{"formula": "cinnabar-type CdTe", "lab value": "CdTe (F-43m): volume 34.01 Å³/atom (diffraction)", "xc": "PBE", "V/N [Å³/atom]": 32}
{"formula": "Mg2SnGeO6", "sg": "Cm", "case": "-1% biaxial strain in the (100) plane", "xc": "rigid-ion Morse (force field)", "V/N [Å³/atom]": 12}
{"formula": "Li8SnO6", "sg": "R-3", "lab value": "volume 8.77 Å³/atom (diffraction)", "xc": "rigid-ion Morse (force field)", "V/N [Å³/atom]": 9}
{"formula": "LaBiAl₂O₆", "sg": "P4₂/mcm", "xc": "r2SCAN", "V/N [Å³/atom]": 11}
{"formula": "Ge2As2Te5", "sg": "P-3m1", "xc": "rVV10", "V/N [Å³/atom]": 29}
{"formula": "Ga₃Al", "sg": "P4/mmm", "xc": "PET-OMAD-S (machine-learned potential)", "V/N [Å³/atom]": 17}
{"formula": "Sn₃SSe₅", "sg": "R3", "case": "-0.75% biaxial strain in the (0001) plane", "xc": "PBE+D3", "V/N [Å³/atom]": 27}
{"formula": "YAu₂Tl", "sg": "Fm3̄m", "case": "at 1.5 GPa", "xc": "PBEsol", "V/N [Å³/atom]": 21}
{"formula": "VTaC₂", "sg": "P6̄", "case": "at 15 GPa", "xc": "PBEsol", "V/N [Å³/atom]": 10}
{"formula": "TiTa2Nb2Ru5", "sg": "P4/mmm", "case": "-1.5% biaxial strain in the (001) plane", "xc": "PBE", "V/N [Å³/atom]": 15}
{"formula": "Pb2SnS2Se", "sg": "Imm2", "xc": "r2SCAN", "V/N [Å³/atom]": 27}
{"formula": "rock salt RbBr", "case": "+2% biaxial strain in the (001) plane", "lab value": "unstrained RbBr (Fm-3m): volume 40.65 Å³/atom (diffraction)", "xc": "PBE", "V/N [Å³/atom]": 45}
{"formula": "Sn₂CSe₆", "sg": "C222", "xc": "PBE", "V/N [Å³/atom]": 36}
{"formula": "WC-type NbN", "sg": "P-6m2", "lab value": "volume 10.44 Å³/atom (diffraction)", "xc": "AM05", "V/N [Å³/atom]": 11}
{"formula": "Si", "sg": "C2/m", "lab value": "Si (Fd-3m): volume 20.02 Å³/atom (diffraction)", "xc": "PBE", "V/N [Å³/atom]": 21}
{"formula": "MgCdZn₂O₄", "sg": "Pm", "xc": "PBE", "V/N [Å³/atom]": 13}
{"formula": "Fe₂PtNi", "sg": "Cmmm", "case": "-1% uniaxial strain along [001]", "xc": "PBE", "V/N [Å³/atom]": 13}
{"formula": "tetragonal MoO₂", "case": "-1% uniaxial strain along [110]", "lab value": "unstrained MoO2 (P42/mnm): volume 11.02 Å³/atom (diffraction)", "xc": "MACE-MPA-0 (machine-learned potential)", "V/N [Å³/atom]": 12}
{"formula": "PtFe₃SiS₂", "sg": "R3̄m", "xc": "PET-OMat-S (machine-learned potential)", "remark": "doubtful: it relaxed to a cell whose proportions differ from the given one's by over 8%", "V/N [Å³/atom]": 13}
{"formula": "Ag₃Cu₂NiSn₂", "sg": "Pm", "case": "-2.25% biaxial strain in the (001) plane", "xc": "PBE", "V/N [Å³/atom]": 17}
{"formula": "Cs3ZnBr5", "sg": "I4/mcm", "case": "-3% biaxial strain in the (001) plane", "xc": "PET-OMAD-S (machine-learned potential)", "V/N [Å³/atom]": 37}
{"formula": "SnCdSSe", "sg": "R3m", "xc": "PET-OMat-S (machine-learned potential)", "V/N [Å³/atom]": 32}
{"formula": "B₂AsSb", "sg": "P4̄m2", "case": "-2% biaxial strain in the (001) plane", "xc": "LDA", "V/N [Å³/atom]": 15}
{"formula": "Ta₃NbC₄", "sg": "Pmmm", "xc": "PBE", "V/N [Å³/atom]": 11}